Computed values

HSE06 predicts that Rb$_{2}$Ra$_{2}$O$_{3}$ (C2/m, no. 12) has a V/N of 27.3 A^3/atom.
r2SCAN predicts that CsK$_{2}$ScP$_{2}$O$_{8}$ (P$\bar{3}$m1, no. 164) (uniaxial [11$\bar{2}$0] strain of -1.2%) has a V/N of 14.7 A^3/atom. As measured, unstrained CsK2ScP2O8 (P-3m1) has a volume of 14.72 Å³/atom (293 K, diffraction).